Computed values

At the DFT (PBE) level, cubic rubidium nickel trifluoride [Pm3̄m] (remark: doubtful) shows a hole conductivity effective mass (directional harmonic mean) of 9.242 m_e.
At the DFT (PBE) level, cubic perovskite BaNbO₃ (-1% equibiaxial strain in (001)) shows a mean density of states in a window of roughly ±0.2 eV centred on E_F of 0.251 states/eV per atom, an E_strained − E_unstrained of 3.201 meV atom⁻¹ and a ⟨σ_∥⟩ (tension positive) of -3.860 GPa.
According to SevenNet-0 (machine-learned potential), ordered Cd₀.₅Zn₀.₅S [P3m1] (P3m1-ordered, unlike-pair fraction 12%) has a heat of formation of -0.7 eV/atom.
At the DFT (PBEsol) level, AuScO₂ [P6₃/mmc] shows a mean atomic volume of 14 A^3/atom.
At the GW (G0W0@LDA) level, hexagonal diamond Si [P63/mmc] shows a calculated E_gap of 1.0 eV. Measurements on it find a band gap of 1.2 eV (4-layer polytype, optical transmission).
According to HSE06 hybrid DFT, aluminium oxide [R3̄] (-1% [0001] uniaxial strain) has a calculated E_gap of 7.7 eV. In experiments on unstrained Al2O3 (α, R-3c), the band gap is 8.8 eV (direct).
At the DFT (PBEsol) level, BaPbZr2O6 [Amm2] (+4.5% biaxial strain in the (001) plane) shows an E_strained − E_unstrained of 47.97 meV atom⁻¹ and a ⟨σ_∥⟩ (tension positive) of 11.24 GPa.
According to DFT (PBEsol), K₂LiFeH₆ [P4/mmm] has a frequency of the lowest Γ-point optical mode (negative values denote imaginary frequencies) of 107.7 1/cm.
At the DFT (PBEsol) level, RuCoPtCu [P4mm] shows a calculated E_gap of 0.0 eV.
According to PBE+D3(BJ), ordered Ga₀.₇₅Al₀.₂₅Sb [P1] (Cm-ordered, unlike-pair fraction 42%) has a mean atomic volume of 29 A^3/atom.
At the DFT (PBEsol) level, In₃Bi [Fm3̄m] (in the unit cell of Li₃Bi) shows a calculated E_gap of 0.0 eV.
According to revPBE, ScRuGa₂ [Fm3̄m] has a mean atomic volume of 16 A^3/atom.
At the revPBE+D3(BJ) level, Hg₂PCl [R3m] shows a mean density of states in a window of roughly ±0.2 eV centred on E_F of 0.152 states/eV per atom and a Fermi-surface average of v_F of 3.421 10⁵ m/s.
At the PBE+D3(BJ) level, VPtTe₄ [C2/m] (-1.5% [001] uniaxial strain) shows a maximum first-shell Te–neighbour separation r_max of 2.711 Å and a mean transverse normal strain of 0.611 %.
According to DFT (PBEsol), InSn [P63/mmc] (remark: doubtful) has a mean density of states in a window of roughly ±0.2 eV centred on E_F of 0.548 states/eV per atom and a Fermi-surface average of v_F of 10.85 10⁵ m/s.
According to SCAN, alpha-scandium has a mean density of states in a window of roughly ±0.2 eV centred on E_F of 1.840 states/eV per atom and a Fermi-surface average of v_F of 2.463 10⁵ m/s.